Computed values

PBE+D3 predicts that ordered Zn0.5Hg0.5S0.5Se0.5 (R3m) has a computed minimum direct band gap of 0.266 eV. PBE0@PBE gives cubic BaZrO3 (at 12 GPa) a computed minimum direct band gap of 6.032 eV. In the lab, BaZrO3 (cubic perovskite, Pm-3m) at ambient pressure shows a smallest direct gap of 4.89 eV (UV-visible transmittance). r2SCAN+D3(BJ) predicts that CuPt-ordered In2PAs (R3m) (+3% biaxial strain in the (10-10) plane) (remark: doubtful: the gap is so narrow that the bands may be crossed or inverted) has a computed minimum direct band gap of 0.101 eV. HSE06@PBE gives Mo2SeS3 (P3m1) a computed minimum direct band gap of 1.750 eV.